Computed values

Crystal & Symmetry & Theory & Remark & Mean atomic volume [A^3/atom] & measured \\
\hline
HfTiSi2O8 & Immm & MACE-MPA-0 (machine-learned potential) & - & 9.7 & - \\
radium rhodium fluoride RaRhF$_{6}$ & #166 & PBEsol & - & 15.1 & - \\
Pd & Fm-3m & PBEsol & - & 14.6 & volume = 14.75 Å³/atom (diffraction) \\
silver manganese zirconium sulfide AgMnZrS$_{4}$ & #74 & PBEsol & not the ground state & 19.7 & - \\